Calculations on CrFe2Co4Pt9 [P4/mmm] with r2SCAN yield a computed bandgap of 0.00 eV.

Calculations on the (111) surface of NaRh2Au2In7 [Cmm2] with r2SCAN (remark: on the RhAuIn4 side of (111), C next to Rh, O to In) yield a r2SCAN activation energy for CO2 dissociation from the gas phase of 0.55 eV, a r2SCAN activation energy for dissociation of adsorbed CO2 of 0.87 eV, a transition-state (TS) energy for CO2 splitting at the r2SCAN level of 0.55 eV and a r2SCAN final-state (FS) energy of CO2 split into neighbouring adsorbates of -0.40 eV.

With r2SCAN, we obtain for orthorhombic In2AlAs3 [Cmc2_1] a clamped-ion permittivity ε∞ computed with the r2SCAN functional of 10.17.

Calculations on Th2O3Te [P4/nmm] with r²SCAN+rVV10 yield a theoretical density of 9.36 g/cm³ and a cohesive energy per atom of 7.54 eV per atom.

Calculations on orthorhombic ScB13C [Ima2] with HSE06 yield a computed Eg (direct) of 1.40 eV.

With r²SCAN+rVV10, we obtain for triclinic lithium bicarbonate (LiHCO3) [P-1] a shear modulus of elasticity of 10 GPa and an E of 27 GPa.

With r2SCAN, we obtain for hexagonal CaLa2Cu6 [P6/mmm] a computed bandgap of 0.00 eV.

Calculations on monoclinic La8CuNi3O16 [C2/m] with r²SCAN+U yield a compression modulus of 134 GPa.

With r2SCAN, we obtain for the (102) surface of ZnGa2SnN4 [I-42m] a surface energy of 1.86 J/m2.

With HSE06+D3, we obtain for tetragonal Cd2ZnBeTe4 [I-4] a computed Eg (direct) of 2.47 eV, a bandgap calculated with spin–orbit coupling (SOC) of 2.17 eV, a theoretical density of 5.92 g/cm³ and a formation energy with respect to competing phases of 13 meV per atom.

With r2SCAN, we obtain for Ni3Ti-type TiPd3 a compression modulus of 198 GPa.

Calculations on cubic actinium phosphide (AcP) [Fm-3m] with r2SCAN yield a clamped-ion permittivity ε∞ computed with the r2SCAN functional of 13.57.

Calculations on tetragonal SrAl2Ge2 [I4/mmm] with r2SCAN yield a cell volume per atom of 22.4 Å3/atom.

With r²SCAN+U, we obtain for orthorhombic distrontium cuprate (Sr2CuO3) [Immm] a theoretical density of 5.47 g/cm³ and a formation energy with respect to competing phases of -30 meV per atom.

Calculations on monoclinic Cd5Be2O7 [Cc] with r2SCAN yield an Eb (hydrogenic donor) of 30.2 meV, an effective Bohr radius of a hydrogenic donor of 22.2 angstrom and a static dielectric constant for point-charge screening of 10.7.

With r²SCAN+rVV10, we obtain for B8 aluminum arsenide a cell volume per atom of 17.9 Å3/atom. In the lab, AlAs (F-43m) shows a volume of 22.67 Å³/atom (diffraction).

With a learned potential, on a structure that the potential relaxed and DFT didn't, we obtain for LaNiN3 [C2/m] a MLIP-relaxed volume (no DFT relaxation) of 15.94 Å3/atom, a MLFF formation energy E_form of the MLFF-optimised structure without DFT re-optimisation of -0.438 eV per atom and a ML-potential decomposition energy (negative if stable, structure relaxed by the potential and not by DFT) of 171 meV per atom.

With r²SCAN+rVV10, we obtain for orthorhombic cesium nitrate (CsNO3) [Pnma] a shear modulus of elasticity of 11 GPa and an E of 29 GPa.

With r2SCAN, we obtain for rhombohedral Ti25Pd27Sn26 [R3] (remark: the magnetic order is undecided) a net spin moment of 0.01 Bohr magnetons per atom.

Calculations on monoclinic hexavanadium tridecaoxide (V6O13) [C2/m] with r2SCAN yield a formation energy per atom of -2.59 eV per atom. As measured, it has a formation enthalpy of -1062 kcal/mol (298 K).

Calculations on orthorhombic YAl3C3 [Pnma] with HSE06 yield a computed Eg (direct) of 0.93 eV and a bandgap calculated with spin–orbit coupling (SOC) of 0.77 eV.

With r2SCAN, we obtain for the orthorhombic sodium tantalate(012) surface [Pnma] a surface energy of 1.28 J/m2.

With r²SCAN+rVV10, we obtain for orthorhombic Li2TaNbO4 [Pmma] a formation energy per atom of -2.65 eV per atom.

With r2SCAN, we obtain for hexagonal PdW2N3 [P-6m2] a theoretical density of 12.91 g/cm³, a formation energy with respect to competing phases of 68 meV per atom, a cohesive energy per atom of 6.13 eV per atom and a density of states at the Fermi level of 0.23 per eV per atom.

With the RPA on formation and cohesion (on r²SCAN's orbitals), we obtain for orthorhombic Ti2BiO [Cmmm] an E_coh (RPA) of 4.89 eV per atom.

Calculations on orthorhombic Zr3S4 [Cmmm] with r2SCAN yield a shear modulus of elasticity of 52 GPa and an E of 133 GPa.

With LDA, we obtain for cubic Ti6Pd16Al7 [Fm-3m] a shear modulus of elasticity of 61 GPa and an E of 164 GPa.

Calculations on monoclinic tritin tetroxide (Sn3O4) [P2_1/c] with r2SCAN yield a cell volume per atom of 16.8 Å3/atom.

Calculations on rhombohedral TlSbO3 [R-3] with rev-vdW-DF2 yield a cell volume per atom of 18.1 Å3/atom. Experimentally, TlSbO3 (P6322) has a volume of 17.40 Å³/atom (diffraction).

Calculations on tetragonal FeAs2O4 [P4_2/mbc] with r²SCAN+U yield a theoretical density of 4.38 g/cm³ and a formation energy with respect to competing phases of 0 meV per atom.

Calculations on tetragonal MgZnTiO4 [P4_122] with r2SCAN yield a theoretical density of 4.49 g/cm³, a formation energy with respect to competing phases of -8 meV per atom and a cohesive energy per atom of 5.54 eV per atom.

Calculations on YBi3O6 [P2/c] with PBE0 yield a PBE0 band gap of 2.81 eV.